DFT results

tetragonal Sc₂CrNi₉ (P4/mmm)
functional: r²SCAN
density ρ: 7.783 g/cc
average nearest-neighbor distance: 2.516 Å
a-axis lattice constant: 3.620 Å
unit cell dimension c: 10.91 Å
average Ni-site bond length (12 nearest neighbors): 2.564 Å

tetragonal CaLiSeF (P4/nmm)
functional: GGA-PBEsol
density ρ: 3.615 g/cc
average nearest-neighbor distance: 2.426 Å
a-axis lattice constant: 3.903 Å
unit cell dimension c: 8.742 Å
average Ca-site bond length (4 nearest neighbors): 2.333 Å

tetragonal Co₂Ag₂Ru (I4mm)
functional: GGA-PBEsol
density ρ: 10.72 g/cc
average nearest-neighbor distance: 2.529 Å
a-axis lattice constant: 2.654 Å
unit cell dimension c: 19.10 Å
average Ru-site bond length (13 nearest neighbors): 2.716 Å

LiO2Cl (Cmcm)
functional: GGA-PBEsol
density ρ: 2.230 g/cc
average nearest-neighbor distance: 1.680 Å
a-axis lattice constant: 5.177 Å
lattice constant b: 7.041 Å
unit cell dimension c: 6.079 Å
average Li-site bond length (8 nearest neighbors): 2.533 Å

Ta4AlPb (I422)
functional: r²SCAN
density ρ: 14.19 g/cc
average nearest-neighbor distance: 2.717 Å
a-axis lattice constant: 6.463 Å
unit cell dimension c: 5.368 Å
average Pb-site bond length (10 nearest neighbors): 2.780 Å

tolbachite (CuCl₂) (C2/m)
functional: rev-vdW-DF2
density ρ: 3.472 g/cc
average nearest-neighbor distance: 2.286 Å
a-axis lattice constant: 6.840 Å
lattice constant b: 3.316 Å
unit cell dimension c: 6.535 Å
interaxial angle β in the conventional cell: 119.8 °
experiment: density 3.4 g/cm³ (tolbachite), a = 6.897, b = 3.296, c = 6.816 Å (monoclinic layered, 293 K, x-ray powder diffraction, on the paper's own axes)

Cs2N3Cl (P4/mbm)
functional: r²SCAN
density ρ: 3.621 g/cc
average nearest-neighbor distance: 2.277 Å
a-axis lattice constant: 6.209 Å
unit cell dimension c: 8.168 Å
average Cl-site bond length (18 nearest neighbors): 4.004 Å

monoclinic PdPtB (P2/m)
functional: r²SCAN
density ρ: 13.39 g/cc
average nearest-neighbor distance: 2.119 Å

monoclinic TiPtS₂Te₂ (P2/m)
functional: rev-vdW-DF2
density ρ: 6.782 g/cc
average nearest-neighbor distance: 2.530 Å
a-axis lattice constant: 6.060 Å
lattice constant b: 3.547 Å
unit cell dimension c: 6.613 Å
interaxial angle β in the conventional cell: 104.4 °

orthorhombic PtRhNiAl₃ (Pmmm)
functional: r²SCAN
density ρ: 9.229 g/cc
average nearest-neighbor distance: 2.538 Å

hexagonal TaP (P-62m)
functional: r²SCAN
density ρ: 9.844 g/cc
average nearest-neighbor distance: 2.429 Å
a-axis lattice constant: 6.194 Å
unit cell dimension c: 3.228 Å
average P-site bond length (5 nearest neighbors): 2.486 Å
experiment: TaP (α): density 11.04 g/cm³ (X-ray)

cubic ordered V₃Sn₀.₅Si₀.₅ (Pm-3)
functional: r²SCAN
density ρ: 6.751 g/cc
average nearest-neighbor distance: 2.362 Å
a-axis lattice constant: 4.810 Å
average Si-site bond length (12 nearest neighbors): 2.656 Å